formula	space group	functional	V/N [Å³ per atom]	experimental value
BaAgAu$_2$Ga	I$\bar{4}$m2	r2SCAN meta-GGA	23.9	-
TaVB$_4$	Immm	r2SCAN meta-GGA	8.6	-
TaF$_5$	C2/c	r2SCAN+rVV10	13.4	TaF5 (C2/m): volume = 14.23 Å³/atom (diffraction)
HfSnSe$_4$	C2/m	r2SCAN+rVV10	26.3	-
Sr2PdAu3Ge4	P-4m2	r2SCAN meta-GGA	21.1	-
Fe$_{14}$CoGe	Cmmm	r2SCAN meta-GGA	11.8	-
Ca$_3$Co$_3$(AsO$_4$)$_4$	P2$_1$/c	r2SCAN+U	13.4	-
Rb$_3$NpPu$_2$Te$_6$	C2/m	r2SCAN+rVV10	38.6	-
Fe2CuGe2	Pmma	r2SCAN meta-GGA	13.5	volume = 13.39 Å³/atom (diffraction)
Sc$_2$Pt$_9$Sb	P4/mmm	r2SCAN meta-GGA	16.0	-
LaCuAsP	I4/mmm	r2SCAN meta-GGA	19.8	-
HgGe$_2$I$_4$	R$\bar{3}$m	r2SCAN+rVV10	35.7	-